Crystal & Symmetry & Case & Method & Remark & Result & experiment \\
\hline
AgCuAl & C2/m & - & DFT-r2SCAN & - & volume 15 Å3/atom & - \\
alpha-tungstia & P4/nmm, No. 129 & - & DFT-PBE & doubtful & harmonic average of the effective mass of holes over crystal directions 1.699 m₀ & - \\
Nb & Im-3m & at 10 GPa & ADP (force field) & - & volume 17 Å3/atom & Nb (Im-3m) at ambient pressure: volume 18.07 Å³/atom (diffraction) \\
Tl$_{2}$DyCuCl$_{6}$ & Fm-3m, No. 225 & - & DFT-PBEsol & - & volume 26 Å3/atom & - \\
Y$_{2}$O$_{3}$ (yttrium sesquioxide) & Ia-3, No. 206 & with the lattice vectors of In$_{2}$O$_{3}$ & DFT-PBEsol & - & harmonic average of the effective mass of holes over crystal directions 2.239 m₀ & - \\
zinc-blende SnC & F-43m & - & GW (G0W0@PBE) & - & calculated E$_{g}$^dir 1.302 eV & - \\
ordered In$_{0.5}$Al$_{0.5}$Sb & Cm, No. 8 & uniaxially strained by -1% along [001] & DFT-PBE & - & harmonic average of the effective mass of holes over crystal directions 0.113 m₀ & - \\
BN (boron nitride) & P6$_{3}$/mmc, No. 194 & +3.6% (0001) biaxial strain & rVV10 & - & total energy per atom referenced to zero strain 70.86 meV atom⁻¹; mean biaxial stress (tension positive) 31.52 GPa & - \\
BVSi$_{2}$ & R3m, No. 160 & - & MACE-MPA-0 (machine-learned potential) & - & elastic stiffness coefficient c$_{44}$ 49.89 GPa; Poisson's ratio (Voigt–Reuss–Hill average) 0.380; longitudinal sound velocity v$_{l}$ (polycrystalline) 6.944 km s⁻¹; polycrystalline transverse sound velocity 3.056 km s⁻¹; Debye temperature derived from elastic moduli 450.3 K & - \\
TiNbN2 & C2/m & - & DFT-PBEsol & - & DOS near E$_{F}$ (about ±0.2 eV) 0.411 states/eV per atom & - \\
K2NiF4-type SRO214 & - & uniaxially strained by +1% along [100] & PET-OMat-S (machine-learned potential) & - & total energy per atom referenced to zero strain 0.626 meV atom⁻¹; longitudinal stress in uniaxial tension (+) or compression (−) 1.531 GPa & - \\
L11 PtCu & - & uniaxially strained by +2% along [0001] & LDA (VWN) & - & DOS near E$_{F}$ (about ±0.2 eV) 0.432 states/eV per atom; Fermi velocity averaged over the Fermi surface 7.494 10⁵ m/s & - \\